According to HSE06, a sheet of CrPCl (two layers, turned 180°, P over P) (remark: doubtful) has a conduction band minimum below the vacuum level of 6.18 eV. At the LAK level, tetragonal Ni1 Pt1 V1 (space group P4/nmm) (m/n superlattice, m = 1, n = 1) (remark: doubtful: it includes the strain energy of another functional's geometry) shows an E_form of 0.14 eV atom⁻¹. At the revPBE level, tetragonal Ce1 Hf1 O4 (space group P4/mmm) (m/n superlattice, m = 1, n = 1) shows a computed band-gap energy of 1.98 eV. According to PET-MAD-S 1.6 (machine-learned potential), Ag2AlGaTe4 (space group P3m1) (2 + 2 superlattice) has an atomic volume of 31.3 Å³/atom. In experiments on SrTiO3 (Pm-3m), the electron mass is 1.5 mₑ (a cyclotron mass, at a low temperature, by quantum oscillations, on electron-doped single crystals). At the PBEsol level, tausonite (SrTiO3) shows a CBM effective mass of 0.55 m0. At the HSE06@PBE level, a sheet of ordered GaTe0.5Se0.5 shows a computed minimum direct band gap of 1.927 eV. According to SCAN, monoclinic C1 Mo1 N1 Ta2 W1 (space group P2/m) (m/n superlattice, m = 2, n = 2) has a density of states within about 0.4 eV of the Fermi energy of 0.443 states/eV per atom. According to HSEsol, a sheet of ordered In0.5Ga0.5Se (remark: doubtful) has a conduction band minimum below the vacuum level of 4.19 eV.